DFT results

## SnCd2K2Te4 [C2/m, #12]
mTASK results
remark: doubtful
reciprocal of the direction-averaged inverse hole effective mass: 0.666 m0

## WKCsO2F4 [Cm, #8], (001) in-plane biaxial strain of +3%, no out-of-plane cell relaxation
RS-DDH results
theoretical band gap Eg: 7.09 eV

## PdV2AsS4 [P-3m1, #164]
r²SCAN results
theoretical band gap Eg: 0.00 eV

## ZrMgNa2Se4 [P2/m, #10]
r²SCAN results
minimum optical phonon frequency ω_min at the Γ point (imaginary modes negative): 60.73 cm-1

## Pt3In4 [R-3m]
r²SCAN results
DOS within ~0.2 eV of EF: 0.333 states/eV per atom

## NiSn [P63/mmc], -1.5% uniaxial strain along [0001]
r²SCAN results
unit cell dimension a: 3.965 Å
length of lattice vector c: 4.967 Å
density: 8.711 g/cm³
nearest-neighbor distance averaged over all atoms: 2.544 Å
shortest Sn–X distance (X in the first shell): 2.604 Å
longest Sn–neighbour distance in the first coordination sphere: 2.604 Å
expt.: unstrained NiSn (NiAs type, P63/mmc): a = 4.048, c = 5.123 Å (298 K)

## NaICl2 [C2/c], +2% biaxial strain in the (001) plane, other dimensions held
PBEsol results
minimum optical phonon frequency ω_min at the Γ point (imaginary modes negative): 26.85 cm-1

## rhombohedral Ca3SiO5, uniaxial strain ε = +0.5% along [0001]
HSE06 results
theoretical band gap Eg: 4.84 eV

## Al3GaN4 [C2/m, #12], -1% (001) biaxial strain
PBEsol+D3 results
theoretical band gap Eg: 3.15 eV
expt.: Al0.75Ga0.25N (alloy, wurtzite, P63mc): band gap = 5.25 eV (film, 300 K, deep-UV photoluminescence)

## Sr2SSe [R-3m]
HSE06 results
theoretical band gap Eg: 3.20 eV

## Sr5Sb2OTe [P4/mmm]
r²SCAN results
ΔHf: -1.85 eV/atom

## PdLa2Si3 [Pmm2, #25], +2% (001) biaxial strain
optB88-vdW results
theoretical band gap Eg: 0.00 eV

## Cs2N3Br [P4/mbm, #127]
PET-OMat-S (machine-learned potential) results
minimum optical phonon frequency ω_min at the Γ point (imaginary modes negative): 35.17 cm-1

## Al3Ga2CuY3 [P-62m, #189]
HSE06 results
atomic volume: 19.9 Å³/atom

## Na2RbH2F [I4/mmm, #139]
optB88-vdW results
theoretical direct band gap: 3.878 eV

## PbSiS4 [I-4, #82]
r²SCAN results
ΔHf: -0.44 eV/atom

## GaInSb2 [Pmm2, #25]
PBEsol results
atomic volume: 25.0 Å³/atom

## Al3Ga2InAs6 [Pmm2, #25]
LDA results
ΔHf: -0.38 eV/atom

## Sc6O [P-31m, #162]
r2SCAN-L results
atomic volume: 20.7 Å³/atom

## GeSiO4 [P2/c, #13]
r²SCAN results
elastic Debye temperature θD: 950.0 K

## Ru7Ta [P-6m2, #187]
r²SCAN results
density: 13.13 g/cm³
nearest-neighbor distance averaged over all atoms: 2.644 Å
unit cell dimension a: 2.730 Å
length of lattice vector c: 17.41 Å
⟨d⟩ from the Ta site to its 12 NNs: 2.786 Å

## SnAgPd2 [P4/mmm, #123]
PBEsol results
DOS within ~0.2 eV of EF: 0.436 states/eV per atom
elastic stiffness c11: 145.6 GPa
elastic stiffness c12: 152.3 GPa
elastic stiffness c13: 130.4 GPa
elastic stiffness c33: 181.6 GPa
elastic stiffness c44: 44.15 GPa

## Sc2Se2Te [Immm, #71], +1.5% (100) biaxial strain
AM05 results
theoretical band gap Eg: 0.47 eV

## TaIr2Cu [I4/mmm], +1.6% biaxial strain in the (001) plane, other dimensions held
HSE06 results
minimum optical phonon frequency ω_min at the Γ point (imaginary modes negative): 121.7 cm-1